DFT results

(331)-oriented luzonite Ga₀.₇₅Al₀.₂₅As surface (No. 215) by r2SCAN meta-GGA (remark: may be polar) => surface energy γ 1.0 J/m^2
(001)-oriented Li₂PdO₃ surface (No. 12) by r2SCAN meta-GGA (remark: may be polar) => surface energy γ 2.4 J/m^2
Fe₁₁Ti₅O₂₄ (No. 1) by r²SCAN+U => computed bandgap 1.0 eV
Sc₃Mg₂Pd₃ (No. 193) by r2SCAN meta-GGA => bulk modulus B_0 84 GPa
ScPdZn (No. 63) by r2SCAN meta-GGA => calculated density 7.03 g/cm3, formation energy with respect to competing phases -41 meV per atom, cohesive energy (E_coh) 3.93 eV atom⁻¹, Fermi-level density of states 0.53 per eV per atom
Gd₂GaSbO₇ (No. 74), compare: mixture by RPBE => RPBE band gap 2.18 eV
Sr₂In₂O₅ (No. 57) by HSE06 hybrid DFT => formation energy from the elements -2.1 eV atom⁻¹
SrGeSe2 (Pmc21) by at 0 K, r²SCAN+rVV10 => maximum r_ij^S 5.82 pm/V, maximum clamped electro-optic figure of merit n³r 176.1 pm/V, clamped (n³r/ε)_max with ε along the field 7.69 pm/V
tetragonal scheelite BiVO₄ by r2SCAN meta-GGA => r2SCAN phonon thermal conductivity in the a direction at 300 K from Boltzmann transport theory 1.77 W/mK, κ_ph(300 K) parallel to b from the Peierls–Boltzmann equation at the r²SCAN level 1.77 W/mK, c-axis lattice thermal conductivity at 300 K from the Boltzmann transport equation with r2SCAN 1.35 W/mK, r2SCAN BTE mean free path Λ_50 at 50% thermal conductivity accumulation at 300 K 0.9 nm, isotope-pure κ_ph at T = 300 K, averaged over directions (BTE, r2SCAN) 1.63 W/mK, relative weight of four-phonon processes in the scattering of heat-conducting phonons at 300 K (r2SCAN Boltzmann transport) 21.8 %; vs expt.: BiVO4 (C2/c): thermal conductivity 1.74 W/(m K) (polycrystal, 96% dense, 295 K, laser flash diffusivity with DSC heat capacity)
LaNi₂Al₅ (No. 71) by linear response in r²SCAN => electron-phonon coupling parameter λ_el-ph 0.25
Rb₃SbO₃ (No. 198) by HSE06 hybrid DFT => computed minimum direct band gap 4.34 eV
Sc2Co3Ga5 (Ibam) by r2SCAN meta-GGA => calculated density 6.84 g/cm3, formation energy with respect to competing phases 47 meV per atom, cohesive energy (E_coh) 4.06 eV atom⁻¹, Fermi-level density of states 0.35 per eV per atom
NaSnN (No. 186) by r²SCAN+rVV10 => cell volume per atom 17 Å³ per atom; vs expt.: volume 17.44 Å³/atom (220 K, diffraction)
perovskite CaSnO₃ by DD-RSH-CAM with spin-orbit coupling => computed excess of the smallest direct bandgap over the fundamental bandgap at the DD-RSH-CAM level 0.00 eV
Ta₃Te₂ (No. 139) by r²SCAN with the coupling to phonons => γ (r2SCAN) 8.42 mJ/(mol K²)
NbFe₄Al₈ (No. 139) by r2SCAN meta-GGA => calculated density 4.93 g/cm3, formation energy with respect to competing phases 23 meV per atom, cohesive energy (E_coh) 4.44 eV atom⁻¹, Fermi-level density of states 0.44 per eV per atom
In₃Se₄ (No. 227) by linear response in r²SCAN => electron-phonon coupling parameter λ_el-ph 0.95
Ti₃Sn₇O₂₀ (No. 65) by DD-r²SCANH with spin-orbit coupling => computed bandgap 4.0 eV
TiGeTe4 (Cmc21) by vdW-DF3-opt2 => calculated density 6.30 g/cm3, formation energy with respect to competing phases 16 meV per atom
orthorhombic BaSi₂ by r2SCAN meta-GGA => calculated density 3.63 g/cm3, formation energy with respect to competing phases -30 meV per atom, cohesive energy (E_coh) 4.25 eV atom⁻¹; vs expt.: density 3.54 g/cm³ (orthorhombic BaSi2 type)
ordered Cd₀.₅Zn₀.₅GeP₂ (No. 82) by r2SCAN meta-GGA => shear modulus of elasticity 46 GPa, elastic modulus (E) 115 GPa
Ca4LaTe5 (I4/mmm) by r2SCAN meta-GGA => calculated density 4.74 g/cm3, formation energy with respect to competing phases 18 meV per atom, cohesive energy (E_coh) 4.25 eV atom⁻¹, Fermi-level density of states 0.20 per eV per atom
ordered CuInTe₀.₅S₁.₅ (No. 5) by HSE06 hybrid DFT => computed minimum direct band gap 1.16 eV, calculated density 5.11 g/cm3, formation energy with respect to competing phases 29 meV per atom
AgMg₂InS₄ (No. 8) by AMSET without the carriers' screening of phonons (r²SCAN's bands fitted to HSE06's, with spin-orbit coupling) => μ_n at 600 K from AMSET 42 cm²/Vs, AMSET-calculated power factor (PF) at 600 K, maximised over electron concentration 2.9 μW/(cm K²), Seebeck coefficient calculated with AMSET at 600 K and an electron concentration of 10¹⁹ cm⁻³ -213 uV/K, peak n-type ZT at 600 K with an assumed lattice thermal conductivity 0.15, second-best-axis μ_n at 600 K computed with AMSET 41 cm²/Vs, intrinsic electron–polar-phonon scattering rate at 600 K 153.5 per ps
Ti2Mo2C3 (C2/m), (201) surface by r2SCAN meta-GGA => surface energy γ 2.5 J/m^2
Ti₂Ge (No. 194) by r²SCAN+rVV10 => shear modulus of elasticity 86 GPa, elastic modulus (E) 214 GPa
Mg₂Rh₅SiB₂ (No. 127) by r2SCAN meta-GGA => shear modulus of elasticity 107 GPa, elastic modulus (E) 276 GPa
usovite-type Ba₂CaCuV₂F₁₄ by Boltzmann equation in r²SCAN+U (remark: without scattering by spins) => lattice thermal conductivity anisotropy κ_max/κ_min at 300 K (r2SCAN+U) 1.26, lattice thermal conductivity κ_l along the lowest-conductivity direction, calculated with r²SCAN+U at 300 K 1.04 W/mK, κ_l,avg (300 K, phonon BTE, r2SCAN+U) 1.18 W/mK
ZrAs₂ (No. 62) by r2SCAN meta-GGA => majority-minus-minority spin polarisation of the current 0.00 %, minimum plasma energy ħω_p over all directions 1.14 eV, max. eigenvalue of the ω_p tensor 2.09 eV, resistivity scaling figure of merit ρ_0 × λ 76.5 10⁻¹⁶ Ω m², ρ × λ (best axis) 49.5 10⁻¹⁶ Ω m², ρ_0λ along the worst transport axis 155.7 10⁻¹⁶ Ω m²
MgCu₂Ga₃ (No. 71) by r2SCAN meta-GGA => ρ_ph(300 K) along the best-conducting direction (r2SCAN) 11.31 μΩ-cm
Rh₄SnSb (No. 31) by r2SCAN meta-GGA => cell volume per atom 16 Å³ per atom
Tb₂Ni₂Zn (No. 71) by r²SCAN, with independent particles => k_film(248 nm) 1.98, film n at 248 nm 1.32